{"formula": "MoS3", "sg": "#74", "case": "under biaxial strain of -1% in the (001) plane", "xc": "r2SCAN-L", "density of states within about 0.2 eV of the Fermi level [states/eV per atom]": 0.723}
{"formula": "TiSe3", "sg": "P21/m", "case": "+2.4% shear strain between [010] and [100]", "xc": "LDA", "density of states within about 0.2 eV of the Fermi level [states/eV per atom]": 0.183}
{"formula": "TaSnSe2", "sg": "#187", "xc": "r2SCAN", "density of states within about 0.2 eV of the Fermi level [states/eV per atom]": 0.395, "mean Fermi velocity [10⁵ m/s]": 5.452}
{"formula": "Sn2Ge5C", "sg": "Cmm2", "case": "+0.8% biaxial strain in the (100) plane", "xc": "PBEsol", "density of states within about 0.2 eV of the Fermi level [states/eV per atom]": 0.168, "energy relative to the unstrained cell [meV/atom]": 1.215, "mean in-plane stress, positive in tension [GPa]": 0.958}
{"formula": "Lu2CuAl3", "sg": "P3m1", "xc": "SG4", "density of states within about 0.2 eV of the Fermi level [states/eV per atom]": 0.516}
{"formula": "Ta5Cu", "sg": "Cmmm", "xc": "HISS", "density of states within about 0.2 eV of the Fermi level [states/eV per atom]": 0.437}
{"formula": "AlB2-type CrB2", "sg": "#191", "case": "applied [1-100]–[11-20] shear of +1.5%", "experiment": "CrB2 (P6/mmm): ordered moment = 0.5 μB (for Cr, in a cycloidal order, by neutron scattering, on a very thin sample)", "xc": "LDA", "density of states within about 0.2 eV of the Fermi level [states/eV per atom]": 0.833, "mean Fermi velocity [10⁵ m/s]": 2.940, "largest spin moment on one atom [μB]": 0.000, "energy relative to the unstrained cell [meV/atom]": 1.044, "shear stress [GPa]": 3.061, "spin polarisation near the Fermi level [%]": 48.81}
{"formula": "LaNiSb2", "sg": "#129", "xc": "r2SCAN", "density of states within about 0.2 eV of the Fermi level [states/eV per atom]": 0.629}
{"formula": "Ca2HgNBi", "sg": "#123", "xc": "TM", "density of states within about 0.2 eV of the Fermi level [states/eV per atom]": 0.289}
{"formula": "Hf3NbC2N2", "sg": "#187", "xc": "HSE06", "density of states within about 0.2 eV of the Fermi level [states/eV per atom]": 0.190, "shear modulus (Hill average) [GPa]": 165.2, "Young's modulus (Hill average) [GPa]": 411.1, "elastic constant C11 [GPa]": 528.9, "elastic constant C12 [GPa]": 167.8, "elastic constant C13 [GPa]": 99.28}
{"formula": "Sn2TiS3Se3", "sg": "#146", "xc": "LDA", "density of states within about 0.2 eV of the Fermi level [states/eV per atom]": 0.280}
{"formula": "HfSeTe", "sg": "P-3m1", "xc": "HISS", "density of states within about 0.2 eV of the Fermi level [states/eV per atom]": 0.133}
{"formula": "HfAu4Al3", "sg": "#123", "xc": "r2SCAN", "density of states within about 0.2 eV of the Fermi level [states/eV per atom]": 0.231}
{"formula": "Mg2YSnN", "sg": "#123", "xc": "PBEsol", "density of states within about 0.2 eV of the Fermi level [states/eV per atom]": 0.103, "shear modulus (Hill average) [GPa]": 66.79, "Young's modulus (Hill average) [GPa]": 159.7, "elastic constant C11 [GPa]": 142.8, "elastic constant C12 [GPa]": 68.23, "elastic constant C13 [GPa]": 39.28}
{"formula": "B19 TiPd", "xc": "optB88-vdW", "density of states within about 0.2 eV of the Fermi level [states/eV per atom]": 1.246, "mean Fermi velocity [10⁵ m/s]": 2.863}
{"formula": "Zr3Zn", "sg": "#223", "xc": "LDA", "density of states within about 0.2 eV of the Fermi level [states/eV per atom]": 0.846}
{"formula": "AgLa2Y", "sg": "#99", "xc": "r2SCAN", "density of states within about 0.2 eV of the Fermi level [states/eV per atom]": 1.327, "mean Fermi velocity [10⁵ m/s]": 2.862, "Drude plasma energy (mean over directions) [eV]": 3.858, "Drude plasma energy (in the basal plane) [eV]": 4.021, "Drude plasma energy (along c) [eV]": 3.510, "resistivity times mean free path, ρλ (mean over directions) [10⁻¹⁶ Ω m²]": 12.42}
{"formula": "Ag2HgGeS2Te2", "sg": "#42", "case": "at the lattice parameters of Ag2HgSnS2Te2", "xc": "SOGGA", "density of states within about 0.2 eV of the Fermi level [states/eV per atom]": 0.099}
{"formula": "TiAgZnGa", "sg": "P4mm", "xc": "LAK", "density of states within about 0.2 eV of the Fermi level [states/eV per atom]": 0.425, "mean Fermi velocity [10⁵ m/s]": 4.848}
{"formula": "Mo4ZnGeC2", "sg": "P-6m2", "xc": "TM", "density of states within about 0.2 eV of the Fermi level [states/eV per atom]": 0.488}
{"formula": "FrPtH2", "sg": "#63", "xc": "HSEsol", "remark": "doubtful: the k-mesh, or the interpolation on it, may be too coarse", "density of states within about 0.2 eV of the Fermi level [states/eV per atom]": 0.155}
{"formula": "gupeiite (Fe3Si)", "case": "-3.6% strain applied along the [110] axis", "experiment": "unstrained Fe3Si (Cu2MnAl type, Fm-3m): ordered moment = 2.15 μB (for Fe, Fe II site)", "xc": "PBEsol", "density of states within about 0.2 eV of the Fermi level [states/eV per atom]": 0.974, "mean Fermi velocity [10⁵ m/s]": 1.958, "spin polarisation near the Fermi level [%]": 24.36, "largest spin moment on one atom [μB]": 2.444, "energy relative to the unstrained cell [meV/atom]": 13.48, "uniaxial stress, positive in tension [GPa]": -10.65}
{"formula": "CaPdAlSi2", "sg": "I-4m2", "case": "+1.2% biaxial strain in the (100) plane", "xc": "optB88-vdW", "density of states within about 0.2 eV of the Fermi level [states/eV per atom]": 0.226, "energy relative to the unstrained cell [meV/atom]": 2.886, "mean in-plane stress, positive in tension [GPa]": 2.172}
{"formula": "Cr2Mn", "sg": "Cmcm", "xc": "mBEEF", "density of states within about 0.2 eV of the Fermi level [states/eV per atom]": 1.064}